DFT-PBE predicts that TiGeO4 (Pmmm) has an a-axis lattice constant of 2.928 angstrom, a b-axis lattice constant of 6.481 angstrom, a lattice parameter c of 6.485 angstrom, a density of 4.978 g/cc, an average nearest-neighbour interatomic distance of 1.930 angstrom and a d_min(Ge–first shell) of 1.913 angstrom.

DFT-PBE predicts that C2 N3 Ta5 (R-3m) has a volume per atom of 11.0 Å³/atom.

PBE+D3(BJ) predicts that Au2 Cl1 H2 P1 (Pm) has a CBM effective mass of 0.24 mₑ.

PET-OMat-S (machine-learned potential) gives alpha-cristobalite GeO2 (P41212) ((001) in-plane biaxial strain of -1.2%) a volume per atom of 15.4 Å³/atom. When unstrained GeO2 (P42/mnm) is measured, the volume is 9.21 Å³/atom (diffraction).

DFT-PBE gives CuZn5O6 (P-4m2) a volume per atom of 12.3 Å³/atom.

r²SCAN+rVV10 gives hexagonal close-packed Ni a spin polarization ratio near the Fermi energy of -81.70 % and a maximum atom-resolved spin moment of 0.744 μB. Measurements on Ni (Fm-3m) find an ordered moment of 0.6 μB (for Ni, reduced to saturation at 0 K).

PET-MAD-S 1.6 (machine-learned potential) gives Hf1 Mo2 N3 (Cm) a bulk elastic modulus of 268 GPa.

DFT-PBEsol predicts that γ-Si3N4 (Fd-3m) ((001) in-plane biaxial strain of +0.75%) has a CBM effective mass of 0.38 mₑ. As measured, Si3N4 (amorphous) has an electron mass of 0.5 m_e (film, approximate value).

DFT (LDA) predicts that cuprite (Cu2O) (remark: doubtful) has a transverse sound velocity v_t of the polycrystalline aggregate of 0.839 km s⁻¹ and a Θ_D (elastic) of 124.2 K. In experiments on Cu2O (Pn-3m), the Debye temperature is 188 K (cuprite, 298 K).

DFT-PBEsol gives Ti3IrSi4 (Pm) (+0.5% biaxial strain in the (001) plane) a calculated E_gap of 0.00 eV.

DFT-PBEsol gives Ge1 Si1 (P3m1) a VRH shear modulus G of 53.16 GPa, a polycrystalline Young's modulus (Hill) of 131.1 GPa, an elastic constant C11 of 160.5 GPa, an elastic constant C12 of 51.05 GPa and an elastic constant C13 of 31.40 GPa.

DFT-PBEsol gives Mg1 O6 Os1 Sr2 (Fm-3m) a density of 6.634 g/cc, an average nearest-neighbour interatomic distance of 2.100 angstrom, an a-axis lattice constant of 7.864 angstrom and a mean distance d_avg of the 6 nearest atoms from the Mg site of 2.015 angstrom.

DFT-PBE predicts that Ag1 Al1 Ti1 (P3m1) has a formation enthalpy of -0.06 eV/atom.

optB88-vdW predicts that Al1 Cu2 Ni1 (Fm-3m) (with the lattice vectors of Cu2NiSn) has a density of states within about 0.2 eV of the Fermi energy of 0.481 states/eV per atom, a Fermi-surface average of v_F of 7.270 10⁵ m/s and a maximum atom-resolved spin moment of 0.000 μB.

PBE+D3(BJ) gives S4 W1 Zr1 (P-6m2) (remark: doubtful) a density of states within about 0.2 eV of the Fermi energy of 0.193 states/eV per atom.

DFT-r2SCAN predicts that Co2 Ge8 Ni1 Pt1 (C2/m) has a d_min(Pt–first shell) of 2.559 angstrom and a longest Pt bond length in the first coordination shell of 2.606 angstrom.

PBE+U gives Co1 Li3 Mn2 O6 (P1) a volume per atom of 9.2 Å³/atom.

DFT-PBE predicts that Ag1 Li2 (P6/mmm) has an elastic constant C13 of 16.33 GPa, an elastic constant C33 of 99.95 GPa, an elastic constant C44 of 8.30 GPa, a VRH Poisson's ratio of 0.325, a longitudinal sound velocity v_l (polycrystalline) of 3.563 km s⁻¹ and a transverse sound velocity v_t of the polycrystalline aggregate of 1.815 km s⁻¹.

DFT-r2SCAN gives Ga2LuAlO6 (R3) a CBM effective mass of 0.32 mₑ.

DFT-PBEsol gives Tl2LiBiCl6 (P4/mmm) a directionally averaged hole effective mass (harmonic mean) of 0.182 mₑ.

SevenNet-0 (machine-learned potential) predicts that Fe2 Ni5 Pt1 (Pmmm) (remark: without LO-TO splitting) has a highest-frequency Γ mode without LO–TO splitting of 249 1/cm.

r²SCANh gives half-Heusler ScPtSb a calculated lowest direct band-gap energy E_dir of 1.650 eV.

DFT (LDA) predicts that Nb2 Ni1 O8 Sn1 (C2/m) (remark: doubtful) has a directionally averaged hole effective mass (harmonic mean) of 6.223 mₑ.

PET-OMat-S (machine-learned potential) predicts that MgCoO2 (P3m1) (remark: not the ground state) has an elastic constant C44 of 36.96 GPa.